DFT results

Crystal, Space group, Case, measured, Functional, Remark, Result
orthorhombic germanium(II) selenide, -, "freestanding sheet, 1 layer thick", GeSe (Pnma): electron affinity 4.27 eV (ionisation energy less the band gap), DFT (LDA), -, electron affinity 3.7 eV
(1 1 0)-oriented cubic cadmium(II) selenide surface, "F-43m, #216", t_film = 10.7 Å, "CdSe (wurtzite, P63mc): electron affinity 4.95 eV (300 K)", DFT-PBEsol, -, electron affinity 4.4 eV
(0 0 1)-oriented B20 rhodium monogermanide surface, "P2_13, #198", t_film = 12.1 Å, -, DFT-PBEsol, -, density of states within about 0.2 eV of the Fermi level 0.504 states/eV per atom
(11-20)-oriented InGaTe2 surface, "R-3m, #166", t_film = 4.2 Å, -, DFT-PBE, -, ionization energy 5.0 eV
Si5C3Ge2, "Cm, #8", "substitutional gallium impurity at the silicon site (Ga_{Si}) (site 5 of 5), Ga doping level: 20%", -, optB88-vdW, -, density of states within about 0.4 eV of the Fermi level 0.106 states/eV per atom
(10-10)-oriented zirconium(III) nitride surface, "P6_3/mmc, #194", t_film = 8.2 Å, -, MACE-MPA-0 (machine-learned potential), -, surface energy 1.7 J/m2
ZrSn3Si4S2O14, "Pm, #6", -, -, DFT-r2SCAN, -, volume 13 Å³/atom
(0 0 1)-oriented C54 titanium disilicide surface, -, t_film = 6.3 Å, -, DFT (LDA), -, surface energy 2.2 J/m2
H2InCrO4, "Pm, #6", "neutral antisite chromium on the indium sublattice (Cr_{In}), 32-site supercell, all Δμ = 0 relative to the elemental phases", -, DFT-PBE, doubtful, defect formation energy -0.8 eV
W2Mo2SeSTe6, Pm, -, -, DFT-PBEsol, doubtful: it includes the strain energy of another functional's geometry, energy of mixing from WMoSeTe3 and WMoSTe3 in the Pm structure -2.575 meV/atom
zinc-blende indium monoantimonide, "F-43m, #216", "neutral antisite antimony on the indium sublattice (Sb_{In}), calculated in a cell of 32 atoms", -, DFT-r2SCAN, -, mean outward shift of the defect site's first shell of neighbours 0.130 Å; largest shift of a host atom 0.130 Å
LiAuAsCl, "Pmmn, #59", "neutral antisite gold on the chlorine sublattice (Au_{Cl}), calculated in a cell of 32 atoms", -, DFT-PBEsol, -, density of states within about 0.4 eV of the Fermi level 0.233 states/eV per atom
rhombohedral graphite (carbon), -, "freestanding sheet, 3 ML", "C (P63/mmc): work function 4.8 eV (film, 7 layers, Kelvin probe force microscopy in ultra-high vacuum)", DFT (LDA), doubtful, work function 4.6 eV
(1 0 0)-oriented Sn3Ge2 surface, "P4/mbm, #127", t_film = 4.0 Å, -, WC, doubtful: it includes the strain energy of another functional's geometry, surface energy 0.5 J/m2
(1 0 1)-oriented PtSi4 surface, "P4/nbm, #125", t_film = 3.6 Å, -, DFT-PBE, -, mean distance to the nearest neighbour 2.350 Å; distance between the film's outermost nuclei 2.718 Å; shortest distance between two atoms 2.342 Å
sodium aluminum dioxide, "Pna2_1, #33", -, -, AM05, -, calculated smallest direct gap 3.872 eV